DFT results

At the DFT-LDA level, KSc3VP4 (potassium scandium vanadium phosphide) (space group P-43m) (+1.2% biaxial strain in the (001) plane) shows a mean atomic volume of 26.0 Å^3/atom.
Experimentally, CrSb (P63/mmc) has a volume of 19.88 Å³/atom (diffraction). According to DFT (PBEsol), zinc-blende CrSb (space group F-43m) has a mean atomic volume of 27.4 Å^3/atom.
According to DFT (PBEsol), In4PAs3 (space group Cm) has a mean atomic volume of 27.5 Å^3/atom.
At the DFT (PBE) level, Zn7MnAs4 (zinc manganese arsenide) (space group P-42m) (at 1 GPa) shows a mean atomic volume of 19.5 Å^3/atom.
At the r2SCAN meta-GGA level, ZrHf4Nb3N8 (space group R3m) (at 10 GPa) shows a mean atomic volume of 11.0 Å^3/atom.
At the PET-MAD-S 1.6 (machine-learned potential) level, HfZrN2 (space group P4/nmm) (-1.2% biaxial strain in the (110) plane) shows a mean atomic volume of 11.7 Å^3/atom.
Experimentally, Ag (Fm-3m) has a volume of 17.06 Å³/atom (diffraction). According to GFN1-xTB (tight binding), body-centered cubic Ag has a mean atomic volume of 19.1 Å^3/atom.
According to DFT (PBEsol), intermetallic Fe4Co5Ni (space group P4/mmm) has a mean atomic volume of 10.8 Å^3/atom.
At the PET-OMat-S (machine-learned potential) level, HfAs (hafnium arsenide) (space group Fm-3m) shows a mean atomic volume of 19.9 Å^3/atom.
Experimentally, SbBiO4 (C2/c) has a volume of 12.86 Å³/atom (293 K, diffraction). According to rSCAN, SbBiO4 (space group Cmcm) has a mean atomic volume of 13.6 Å^3/atom.
According to DFT (PBE), TiMoC (titanium molybdenum carbide) (space group I-4m2) (+1% biaxial strain in the (001) plane) has a mean atomic volume of 13.1 Å^3/atom.
According to r2SCAN meta-GGA, PtNiCu2Al4 (space group Pmmm) (-2% biaxial strain in the (001) plane) has a mean atomic volume of 12.9 Å^3/atom.
According to DFT (PBE), ordered Cs0.5Li1.5S (space group P-3m1) has a mean atomic volume of 33.6 Å^3/atom.
At the r2SCAN+rVV10 level, In4P2AsSb (space group Pmm2) shows a mean atomic volume of 28.3 Å^3/atom.
According to RPBE, ordered Ga0.75Al0.25Sb (space group R3m) (-1% uniaxial strain along [0001]) has a mean atomic volume of 31.2 Å^3/atom.
At the DFT (PBEsol) level, B2 IrAl (space group Pm-3m) shows a mean atomic volume of 13.4 Å^3/atom.
According to PET-OMAD-S (machine-learned potential), HgZnGa4S8 (space group C2) (at 3 GPa) has a mean atomic volume of 19.8 Å^3/atom.
According to DFT (PBEsol), ordered Ba0.5Sr0.5TiO3 (space group P4/mmm) has a mean atomic volume of 12.2 Å^3/atom.
At the r2SCAN meta-GGA level, ordered PtNiSi0.5Ge1.5 (space group Pm) (-1.5% biaxial strain in the (010) plane) shows a mean atomic volume of 14.5 Å^3/atom.
At the SCAN level, KGaSiO4 (space group P63) shows a mean atomic volume of 14.7 Å^3/atom.
Experimentally, Au3Cu (Pm-3m) has a volume of 15.76 Å³/atom (diffraction). At the DFT (PBE) level, intermetallic Au3Cu (space group Pm-3m) shows a mean atomic volume of 16.5 Å^3/atom.
According to DFT (PBEsol), InScS2Se (space group P2/m) has a mean atomic volume of 22.5 Å^3/atom.
At the MACE-MPA-0 (machine-learned potential) level, intermetallic AgPd2Sn (space group Pmm2) shows a mean atomic volume of 17.4 Å^3/atom.
At the DFT (PBEsol) level, BaSnTi2O6 (barium tin titanium oxide) (space group Amm2) shows a mean atomic volume of 13.0 Å^3/atom.
In experiments on unstrained ZnSe (F-43m), the volume is 22.76 Å³/atom (diffraction). According to MACE-MPA-0 (machine-learned potential), cubic ZnSe (-1.5% biaxial strain in the (001) plane) has a mean atomic volume of 23.5 Å^3/atom.
At the PET-OMat-S (machine-learned potential) level, SnHgSeTe (space group Pmm2) shows a mean atomic volume of 30.2 Å^3/atom.
At the PBEsol+D3(BJ) level, ZnSnN2 (zinc tin nitride) (space group R3m) shows a mean atomic volume of 13.5 Å^3/atom.
According to PET-MAD-S 1.6+D3(BJ) (machine-learned potential), ordered Mg0.25Cd0.25Zn0.5S (space group Pm) has a mean atomic volume of 21.3 Å^3/atom.
According to DFT (PBEsol), AgAlPt3O8 (silver aluminum platinum oxide) (space group R3m) has a mean atomic volume of 11.7 Å^3/atom.
According to DFT-LDA, GeSc2Se2Te2 (space group Imm2) has a mean atomic volume of 24.8 Å^3/atom.
According to r2SCAN+rVV10, AsSbSeTe2 (space group R3m) has a mean atomic volume of 28.8 Å^3/atom.
According to PET-OMAD-S+D3(BJ) (machine-learned potential), Mg2ZnO3 (magnesium zinc oxide) (space group P-3m1) (+2.4% biaxial strain in the (0001) plane) has a mean atomic volume of 9.6 Å^3/atom.